compound; space group; experiment; method; result
ThRh3B; Pm-3m; -; r2SCAN; computed band gap 0.0 eV
brownmillerite Sr2Co2O5; Pnma; -; r2SCAN+U; "largest altermagnetic splitting 0.11 eV; mean altermagnetic splitting 0.019 eV; lead of the best altermagnetic order over the best other 21.3 meV per magnetic atom"
LuAlB4; Cmmm; -; r2SCAN; bulk modulus 188 GPa
ThTe2 (thorium ditelluride); I41/amd; -; r2SCAN+rVV10; net magnetic moment 0.0 μB/atom
Ga2ZrF6; Pnnm; -; PBE; computed band gap 3.8 eV
TiFeGe; Pnma; -; r2SCAN; "shear modulus 79 GPa; Young's modulus 199 GPa"
PdF4 (palladium tetrafluoride); I41md; PdF4 (Fdd2): volume 12.57 Å³/atom (diffraction); r2SCAN+rVV10; volume 12 Å³/atom
Rb2KGaF6; R3; -; r2SCAN; "density 3.68 g/cm³; energy above competing phases 36 meV/atom; cohesive energy 4.06 eV/atom"
CaLaNiO4; I4mm; -; r2SCAN+rVV10; volume 12 Å³/atom
Hf6Pd7Al16; Fm-3m; -; r2SCAN; "density 8.00 g/cm³; energy above competing phases -30 meV/atom; cohesive energy 5.04 eV/atom; states at Fermi level 0.22 per eV per atom"
Li2SiF6; P312; -; PBE0; volume 10 Å³/atom
Fe2SbSe4Br; I4/m; -; r2SCAN+rVV10; "density 5.18 g/cm³; cohesive energy 3.46 eV/atom"
Cs2CdPdCl6; I4/mmm; -; DD-r2SCANH with spin-orbit coupling; computed band gap 2.5 eV
Mn2SeS; Pmc21; -; HSE06; volume 24 Å³/atom
Na2Pt9Tl8; P6/mmm; -; r2SCAN; formation energy -0.2 eV/atom
Ge2SbTe2; R3m; -; vdW-DF3-opt2; computed band gap 0.2 eV